Simulation summary

Formula, Symmetry, Theory, Volume [Å³/atom], experimental value
K1 Sb1 Sn1, #186, HSE06+D3, 34.1, volume = 35.89 Å³/atom (diffraction)
Cr2 O7 Si2, #12, r2SCAN+U+rVV10, 10.4, -
Fe2Zn3, I4/mmm, r2SCAN+rVV10, 12.9, -
N1 Zr4, #10, r2SCAN, 19.4, -
F2 Fe1 O4 P1 Sr1, #14, r2SCAN+U, 12.2, volume = 12.12 Å³/atom (diffraction)
Sc4NiGe8, Pmm2, r2SCAN, 17.8, -
Mo3 Ti5, #166, r2SCAN, 16.2, -
2H-BaNiO3, #194, r2SCAN+U+rVV10, 13.0, volume = 13.20 Å³/atom (diffraction)